DFT results

formula & symmetry & case & functional & remark & result & measured \\
\hline
tetragonal MgSc$_{2}$O$_{4}$ & I4/mmm, tetragonal & - & SevenNet-l3i5 (machine-learned potential) & without LO-TO splitting & top optical phonon 871 cm⁻¹ & - \\
orthorhombic K$_{2}$CoTiO$_{4}$ & Pmm2, orthorhombic & - & MACE-MPA-0 (machine-learned potential) & - & lowest optical phonon at the zone centre (negative if imaginary) -393.4 cm⁻¹ & - \\
cubic CaPbCrNbO$_{6}$ & F-43m, cubic & with the lattice vectors of SrPbCrNbO$_{6}$ & DFT (PBE) & - & largest spin moment on one atom 2.661 μB & - \\
trigonal SnSi$_{2}$CGe$_{2}$ & P3m1, trigonal & - & rev-vdW-DF2 & - & density of states within about 0.2 eV of the Fermi level 0.267 states/eV per atom & - \\
hexagonal tungsten(IV) sulfide & P6$_{3}$/mmc, hexagonal & -1.2% (0001) biaxial strain & PBE+D3(BJ) & - & volume 17 Å³ per atom & unstrained WS2 (P63/mmc): volume = 17.68 Å³/atom (diffraction) \\
tetragonal Sr$_{2}$TiMnO$_{6}$ & P4/mmm, tetragonal & under +1.5% shear between [110] and [001] & DFT-LDA & not the ground state; doubtful & density of states within about 0.2 eV of the Fermi level 0.115 states/eV per atom; spin polarisation near the Fermi level 87.70 % & - \\
cubic CoTi & Pm-3m, cubic & under an applied pressure of 6 GPa & DFT (PBE) & - & density of states within about 0.2 eV of the Fermi level 1.354 states/eV per atom & - \\
HfSn3O8 & C2/m & +0.8% biaxial strain in the (001) plane & DFT (PBEsol) & - & hole mass (harmonic mean over directions) 1.548 m_e; energy relative to the unstrained cell 1.146 meV/atom; mean in-plane stress, positive in tension 2.036 GPa & - \\
monoclinic FeNiO$_{2}$ & P2/m, monoclinic & - & DFT-LDA & doubtful: it includes the strain energy of another functional's geometry & energy of formation -1.0 eV per atom & - \\
rhombohedral Cd$_{2}$SSe & R-3m, rhombohedral & -0.8% (0001) biaxial strain & DFT (PBE) & - & volume 22 Å³ per atom & - \\
Pt3SSe5 & - & sheet & LAK & doubtful & ionization potential 6.3 eV & - \\
hexagonal molybdenum monophosphide & P6$_{3}$/mmc, hexagonal & +1% (0001) biaxial strain & DFT (PBEsol) & - & lattice constant a 3.226 Å; lattice constant c 6.356 Å; density 7.357 g/cm³; mean distance to the nearest neighbour 2.448 Å; shortest distance from Mo to its first shell of neighbours 2.448 Å; longest distance from Mo to its first shell of neighbours 2.448 Å & unstrained MoP (P-6m2): density = 7.34 g/cm³ \\
tetragonal anhydrous magnesium chloride & P4$_{2}$/mnm, tetragonal & -2% (001) biaxial strain & DFT (PBE) & - & static permittivity 8 & - \\
orthorhombic NbMo & Cmmm, orthorhombic & +1.5% (100) biaxial strain & TPSS & - & density of states within about 0.2 eV of the Fermi level 0.680 states/eV per atom; mean Fermi velocity 7.095 10⁵ m/s & - \\
Fe3SeTe2 & P4mm & +1.5% uniaxial strain along [100] & PBE+D3(BJ) & - & net moment 1.0 μB per atom & - \\
hexagonal VFeB & P-62m, hexagonal & - & MACE-MPA-0 (machine-learned potential) & - & shear modulus (Hill average) 131.8 GPa; Young's modulus (Hill average) 329.2 GPa; elastic constant C11 415.7 GPa; elastic constant C12 129.1 GPa; elastic constant C13 155.9 GPa; elastic constant C33 277.1 GPa & - \\